Calculated properties

[DFT-PBEsol] monoclinic Li₃AlGa₂O₆(010) surface (Cm), 4.6 Å film: ionization energy = 6.25 eV
[DFT-HSE06] trigonal GaSiO₃(112̄0) surface (P3̄1m), 7.0 Å film: ionization energy = 8.13 eV
[r²SCAN+SOC] hexagonal Cu₃Sn (P6₃/mmc), Sc(Sn) center, 1 in 6: near-Fermi-level density of states (DOS, window half-width ≈ 0.4 eV) = 0.299 states/eV per atom
[DFT-PBEsol] rhombohedral LaPdAuAg(112̄0) surface (R3m), 11.5 Å film: theoretical VBM–CBM gap = 0.00 eV
[DFT-HSE06] rhombohedral Li₁₂Ta₃BiO₁₆ (R3m): hole effective mass (harmonic mean over directions) = 2.497 m₀, energy relative to the composition-weighted average of Li₃BiO₄ and Li₃TaO₄ in their I4̄3m forms = 0.705 meV per atom
[DFT-PBEsol] tetragonal TiRu₆Al₅ (I4/mmm): near-Fermi-level density of states (DOS, window half-width ≈ 0.4 eV) = 0.702 states/eV per atom
[DFT-r2SCAN] orthorhombic La₃As₂S(100) surface (Immm), 8.5 Å film: near-Fermi-level density of states (DOS, window half-width ≈ 0.2 eV) = 0.500 states/eV per atom
[r²SCAN+rVV10] BaMnFeP2 (I-4m2), (100) surface, 3.8 Å film (remark: doubtful: it includes the strain energy of another functional's geometry): surface energy = 1.00 J/m2
[DFT-PBEsol] Y₃RhGa₃Sn₂, (10-10) film, about 12 Å thick (on the ordered crystal's own axes), with Ge for the outermost Sn: average nearest-neighbor distance = 2.703 Å, thickness excluding van der Waals radii = 10.56 Å, substituent–host nearest-neighbor distance in the film = 2.637 Å
[r²SCAN+D3(BJ)-ATM] tetragonal Fr₂TaOCl₅(100) surface (I4mm), 14.2 Å film: ionization energy = 6.97 eV
[DFT-r2SCAN] hexagonal RbLiCrO₄ (P6₃), N(O) center (5-fold site), 1 in 24 (remark: doubtful): ΔE_sub = 5.12 eV
[rVV10] SrTl2S2 (R-3m): shear modulus (VRH average) = 16.84 GPa, E_VRH = 42.61 GPa, Poisson's ratio νH in the Hill approximation = 0.265
[DFT-PBEsol] rhombohedral Co₄Cu (R3̄m): volume = 10.6 Å³/atom
[DFT-PBEsol] orthorhombic WNiGe (Pnma): volume = 13.3 Å³/atom
[DFT-HSE06] hexagonal Nb₄AuAlC₂(112̄0) surface (P6̄m2), 4.7 Å film: theoretical VBM–CBM gap = 0.00 eV
[DFT-r2SCAN] tetragonal HfSiO₄ (I4₁md): volume = 10.1 Å³/atom; vs observed: HfSiO4 (I41/amd): volume = 10.73 Å³/atom (diffraction)
[optPBE-vdW] hexagonal YVN₂(112̄0) surface (P6₃/mmc), 6.1 Å film (remark: doubtful): electron work function = 2.76 eV
[PBEsol+DMFT] NbW2B6 (R-3m): long-time d-shell moment in the paramagnet (maximum over sites) = 0.000 Bohr magnetons, largest instantaneous d-electron local moment = 1.672 Bohr magnetons, quasi-particle mass in units of the bare band mass = 1.021
[DFT-r2SCAN] cubic SrRhAs (P2₁3): unit-cell parameter a = 6.528 Å, volumetric mass density = 6.338 g/cc, average nearest-neighbor distance = 2.659 Å, shortest interatomic distance d_min = 2.364 Å
[r²SCAN+rVV10] tetragonal CrFeRh₄Ga₂ (P4/mmm), Ir(Rh) center, 1 in 16: near-Fermi-level density of states (DOS, window half-width ≈ 0.4 eV) = 0.450 states/eV per atom, near-EF spin polarization = 46.97 %, total magnetization of the cell = 32.06 Bohr magnetons, largest atomic spin magnetic moment = 3.454 Bohr magnetons
[DFT-PBEsol] tetragonal Hf₅TiRh₄(110) surface (P4/mmm), 9.2 Å film: electron work function = 4.02 eV
[DFT-HSE06] Ca5Sn2Sb (I4/mcm), neutral O interstitial, 32-atom cell: near-Fermi-level density of states (DOS, window half-width ≈ 0.4 eV) = 0.193 states/eV per atom
[PBEsol0] CsH2SI (P21/m), Se substituting for I, 1 in 6: theoretical widest gap in the density of states around EF = 2.400 eV, theoretical gap between the highest occupied and lowest unoccupied levels = 2.252 eV, total magnetization of the cell = 1 Bohr magnetons, largest atomic spin magnetic moment = 0.514 Bohr magnetons
[DFT-HSE06] rhombohedral HgZn₃S₃Se(112̄0) surface (R3m), 5.9 Å film: theoretical min. direct gap = 2.727 eV
[DFT-PBEsol] orthorhombic HfGa₂ (Cmmm), V(Hf)⁰ center, 36-atom cell: near-Fermi-level density of states (DOS, window half-width ≈ 0.4 eV) = 0.365 states/eV per atom
[PBE0] GeSiN2O (Cc), Ga substituting for Si, 25% Ga: theoretical widest gap in the density of states around EF = 3.756 eV, theoretical gap between the highest occupied and lowest unoccupied levels = 0.000 eV, total magnetization of the cell = 1 Bohr magnetons, largest atomic spin magnetic moment = 0.220 Bohr magnetons
[HISS] Fe2Zr3Si4, (010) film, about 8 Å thick (on the ordered crystal's own axes): near-Fermi-level density of states (DOS, window half-width ≈ 0.2 eV) = 0.286 states/eV per atom, near-EF spin polarization = -5.02 %, largest atomic spin magnetic moment = 2.764 Bohr magnetons
[DD-RSH-CAM] cubic Cs₂InCrBr₆ (Fm3̄m) (remark: not the ground state): theoretical widest gap in the density of states around EF = 2.279 eV, theoretical gap between the highest occupied and lowest unoccupied levels = 2.279 eV, largest atomic spin magnetic moment = 3.121 Bohr magnetons
[DFT-r2SCAN] trigonal Pd₂Ge (P31m), Sb(Ge) center (site 2 of 2), 1 in 9: unit-cell parameter a = 6.724 Å, unit cell dimension c = 3.519 Å, ⟨dNN⟩ (dopant site, 9-fold coordination) = 2.718 Å, relative change in volume per atom = 1.841 %
[EAM (force field)] AgCu2 (P3112): single-crystal elastic constant C44 = 39.64 GPa, Poisson's ratio νH in the Hill approximation = 0.375, speed of sound (longitudinal, polycrystalline) = 4.471 km/s, isotropic aggregate VS = 2.002 km/s, elastic-constant Debye temperature TD = 280.1 K
[optB88-vdW] Mg2YAs2 (P-3m1), (10-11) surface, 13.1 Å film: near-Fermi-level density of states (DOS, window half-width ≈ 0.2 eV) = 0.391 states/eV per atom
[DFT-HSE06] tetragonal K₂TiSnO₆ (P4mm), As(Sn) center, 1 in 4 (remark: doubtful: the cell isn't fully relaxed): near-Fermi-level density of states (DOS, window half-width ≈ 0.4 eV) = 0.135 states/eV per atom, near-EF spin polarization = -75.92 %, total magnetization of the cell = 7 Bohr magnetons, largest atomic spin magnetic moment = 0.570 Bohr magnetons